## ordered AlAs0.125P0.375Sb0.5 in C2, #5
HSE06 results
volume: 24.8 Å³/atom

## Hf4CuZn3 in P4/mmm, #123
PET-OMAD-S (machine-learned potential) results
volume: 17.1 Å³/atom

## Ba2CaFeO6 in Fm-3m, #225
GGA-PBEsol results
volume: 13.6 Å³/atom

## SrTa2O6 in P-31m, #162
vdW-DF3-opt1 results
volume: 14.2 Å³/atom
experiment: SrTa2O6 (Pnma): volume = 13.12 Å³/atom (diffraction)

## ZnAlNO in Pca21
LDA results
volume: 10.7 Å³/atom

## CeSiO4 in I41/amd
HSE06 results
volume: 12.5 Å³/atom
experiment: volume = 12.49 Å³/atom (diffraction)

## ordered Mg0.6Hg0.4Se0.2Te0.8 in Cm, #8
r²SCAN results
volume: 33.0 Å³/atom

## Al2GaPN2 in C2, #5
PET-OMAD-S (machine-learned potential) results
volume: 11.4 Å³/atom

## Pd2PTe3 in P-3m1
MACE-MPA-0 (machine-learned potential) results
volume: 24.3 Å³/atom

## Hf2Zr2SO5 in P1, #1
MACE-MPA-0 (machine-learned potential) results
volume: 14.4 Å³/atom

## Ag3Cu2 in I4/mmm, #139
MACE-MPA-0 (machine-learned potential) results
volume: 15.6 Å³/atom

## K4ThSe4 in P-1
SevenNet-0 (machine-learned potential) results
volume: 37.9 Å³/atom

## ordered Rb0.5K0.5BiO2 in C2, #5
HSE06 results
volume: 21.0 Å³/atom

## Rb4CdP2 in R-3m
N12-SX results
volume: 40.0 Å³/atom

## CsUTiTe5 in Pmma, #51
PET-OMat-S (machine-learned potential) results
volume: 35.4 Å³/atom

## Mg2Pd3Zn4 in C2/m, #12
MACE-MPA-0 (machine-learned potential) results
volume: 15.4 Å³/atom

## ZrGe2 in P6222
r²SCAN results
volume: 18.1 Å³/atom
experiment: ZrGe2 (Cmcm): volume = 17.78 Å³/atom (diffraction)

## AgZnInS3 in P1
vdW-DF2 results
volume: 25.4 Å³/atom

## IrCoZn6 in Pmm2, #25
MACE-MPA-0 (machine-learned potential) results
volume: 13.6 Å³/atom

## Zr2RuOsFe2Sn2 in P-42m, #111
r²SCAN results
volume: 15.9 Å³/atom

## La3Au2Si4 in C2/m
r²SCAN results
volume: 22.8 Å³/atom

## Fe2Ir3 in R-3m
GGA-PBEsol results
volume: 13.0 Å³/atom

## TaCo2Al5 in I4/mmm, #139
r²SCAN results
volume: 13.5 Å³/atom

## La8P4Se3 in C2/m, #12
PET-OMat-S (machine-learned potential) results
volume: 29.5 Å³/atom

## Au4In4Te3Se5 in P1
r²SCAN results
volume: 31.2 Å³/atom

## ordered NiSi0.875Ge0.125 in R3, #146
r²SCAN results
volume: 11.3 Å³/atom

## HfNi5RuZn in Amm2, #38
MACE-MPA-0 (machine-learned potential) results
volume: 12.8 Å³/atom

## Pd6In5Sn3 in Cm, #8
PET-OMAD-S (machine-learned potential) results
volume: 20.6 Å³/atom

## Sb4P3Se in Pm
PET-OMat-S (machine-learned potential) results
volume: 25.4 Å³/atom

## V3MoB4 in Pm, #6
SevenNet-0 (machine-learned potential) results
volume: 9.5 Å³/atom

## W2CoNi2Si4 in Imm2
HSE06 results
volume: 13.8 Å³/atom

## PdCu2Sn4 in R-3m, #166
GGA-PBEsol results
volume: 20.1 Å³/atom